{"formula": "CoMo4Ti5", "sg": "No. 123", "xc": "r2SCAN meta-GGA", "atomic volume [Å³/atom]": 15.2}
{"formula": "Al2TaTi2W3", "sg": "No. 5", "xc": "optB88-vdW", "mean density of states in a window of roughly ±0.2 eV centred on E_F [states/eV per atom]": 1.157}
{"formula": "Sr2SH2", "sg": "I4/mmm", "xc": "r2SCAN meta-GGA", "density ρ [g/cc]": 3.658, "mean nearest-neighbor separation [Å]": 2.589, "unit-cell parameter a [Å]": 3.857, "lattice constant c [Å]": 12.78, "average nearest-neighbor distance at the 4-coordinate Sr site [Å]": 2.430}
{"formula": "AlKTe2", "sg": "No. 84", "case": "+3% biaxial strain in the (001) plane", "xc": "mBJ", "hole effective mass (harmonic mean over directions) [m_e]": 1.287}
{"formula": "CaPb3", "sg": "No. 221", "xc": "DFT-LDA", "remark": "doubtful", "mean density of states in a window of roughly ±0.2 eV centred on E_F [states/eV per atom]": 0.474, "mean Fermi velocity ⟨v_F⟩ [10⁵ m/s]": 4.860}
{"formula": "LaNO2Ti", "sg": "No. 24", "case": "+2% biaxial strain in the (001) plane", "xc": "r2SCAN meta-GGA", "remark": "doubtful", "hole effective mass (harmonic mean over directions) [m_e]": 0.988}
{"formula": "GeLi2RaSe4", "sg": "No. 121", "xc": "HSE06 hybrid DFT", "calculated VBM–CBM gap [eV]": 2.45}
{"formula": "Ba4PdPt", "sg": "No. 12", "xc": "PET-OMat-S (machine-learned potential)", "bulk elastic modulus [GPa]": 12}
{"formula": "YBiO4", "sg": "I41/amd", "case": "on the lattice of YVO4", "xc": "DD-r2SCANH", "calculated minimum direct energy gap [eV]": 3.120}
{"formula": "MoNb2S8Ta", "sg": "No. 25", "xc": "DFT-LDA", "remark": "doubtful: it includes the strain energy of another functional's geometry", "formation enthalpy [eV per atom]": -1.19}
{"formula": "CrO6ScTi2", "sg": "No. 146", "xc": "HSE06 hybrid DFT", "remark": "doubtful", "largest local magnetic moment (spin contribution) [Bohr magnetons]": 2.787}
{"formula": "AsGeRh2", "sg": "No. 26", "xc": "MACE-MPA-0 (machine-learned potential)", "frequency of the lowest Γ-point optical mode (negative values denote imaginary frequencies) [cm^-1]": 72.35}
{"formula": "Pd2PuSi2", "sg": "No. 139", "case": "+0.8% biaxial strain in the (110) plane", "xc": "r2SCAN meta-GGA", "magnetic moment per atom [μ_B/atom]": 0.00}
{"formula": "PtZrSnSe6", "sg": "P-31c", "xc": "HSE06 hybrid DFT", "remark": "doubtful: it includes the strain energy of another functional's geometry", "ΔE relative to the P312 configuration [meV/atom]": 1.407}
{"formula": "V6TeSe", "sg": "R-3", "xc": "MS0", "mean density of states in a window of roughly ±0.4 eV centred on E_F [states/eV per atom]": 0.604}
{"formula": "Hg2S6SnZn3", "sg": "No. 1", "xc": "AM05", "remark": "doubtful", "hole effective mass (harmonic mean over directions) [m_e]": 1.357}
{"formula": "Ti2Co", "sg": "I4/mmm", "case": "+2.4% uniaxial strain along [110], other dimensions held", "xc": "HSE06 hybrid DFT", "calculated VBM–CBM gap [eV]": 0.00, "measured": "unstrained Ti2Co (Fd-3m): band gap 0 eV (a metal, no gap)"}
{"formula": "HgLi2S3SeSi", "sg": "No. 9", "xc": "PET-OMat-S (machine-learned potential)", "G_Hill [GPa]": 16.62, "Hill-averaged Young's modulus [GPa]": 43.29, "Γ-point frequency of the computational cell's topmost phonon branch [cm^-1]": 542.9, "total energy minus that of the Cm configuration in which 67% of pairs are unlike [meV/atom]": 7.144, "VRH Poisson's ratio": 0.303, "speed of sound (longitudinal, polycrystalline) [km/s]": 3.889}
{"formula": "Al5As4In2P3", "sg": "No. 160", "case": "at 2 GPa", "xc": "DFT (PBEsol)", "atomic volume [Å³/atom]": 22.6}
{"formula": "Cd3PbS4", "sg": "No. 8", "xc": "PET-OMAD-S+D3(BJ) (machine-learned potential)", "atomic volume [Å³/atom]": 24.8}
{"formula": "AgMnSnSe4", "sg": "Imma", "xc": "DFT (PBEsol)", "calculated VBM–CBM gap [eV]": 0.00}
{"formula": "La3Pb4Pd4", "sg": "No. 71", "xc": "r2SCAN meta-GGA", "formation enthalpy [eV per atom]": -0.70}
{"formula": "BaAg2SiO3Se", "sg": "Cmm2", "case": "+2% biaxial strain in the (100) plane", "xc": "r2SCAN meta-GGA", "calculated minimum direct energy gap [eV]": 0.820}
{"formula": "Li4SSe3Te4Y4", "sg": "No. 6", "xc": "DFT (PBEsol)", "atomic volume [Å³/atom]": 25.4}
{"formula": "ZnWO4", "sg": "P2/c", "xc": "DFT (PBEsol)", "G_Hill [GPa]": 57.03, "Hill-averaged Young's modulus [GPa]": 152.9, "VRH Poisson's ratio": 0.340, "speed of sound (longitudinal, polycrystalline) [km/s]": 5.457, "speed of sound (shear waves, polycrystal) [km/s]": 2.686}
{"formula": "RbTiPO5", "sg": "Pna21", "case": "at 5 GPa", "xc": "r2SCAN meta-GGA", "calculated minimum direct energy gap [eV]": 3.637, "measured": "RbTiPO5 (Pna21) at ambient pressure: optical gap 3.22 eV (along c, polarized transmission)"}
{"formula": "LiSe2V", "sg": "No. 160", "case": "+1.5% biaxial strain in the (0001) plane", "xc": "r2SCAN meta-GGA", "calculated VBM–CBM gap [eV]": 0.32}
{"formula": "Cu2NiAl3", "sg": "P4/mmm", "xc": "PET-OMat-S (machine-learned potential)", "formation enthalpy [eV per atom]": -0.35}
{"formula": "Al5AsGa3P7", "sg": "No. 160", "xc": "MACE-MPA-0 (machine-learned potential)", "G_Hill [GPa]": 41.84, "Hill-averaged Young's modulus [GPa]": 108.5, "stiffness matrix element C11 [GPa]": 154.5, "stiffness matrix element C12 [GPa]": 62.51, "stiffness matrix element C13 [GPa]": 50.47, "stiffness matrix element C33 [GPa]": 162.5}
{"formula": "C4H8Cl2N8Zn", "sg": "P21/c", "xc": "rVV10", "m_e* [m_e]": 2.68}
{"formula": "Ca2O6SnTi", "sg": "No. 225", "xc": "PBEsol+U", "calculated minimum direct energy gap [eV]": 3.411}
{"formula": "ScAlCl6", "case": "sheet", "xc": "r2SCAN meta-GGA", "unit-cell parameter a [Å]": 6.198, "mean nearest-neighbor separation [Å]": 2.352, "vertical distance between the top and bottom atoms [Å]": 2.724, "shortest Al–neighbor distance in the first coordination shell [Å]": 2.332, "maximum distance from Al to its first-shell neighbors [Å]": 2.332}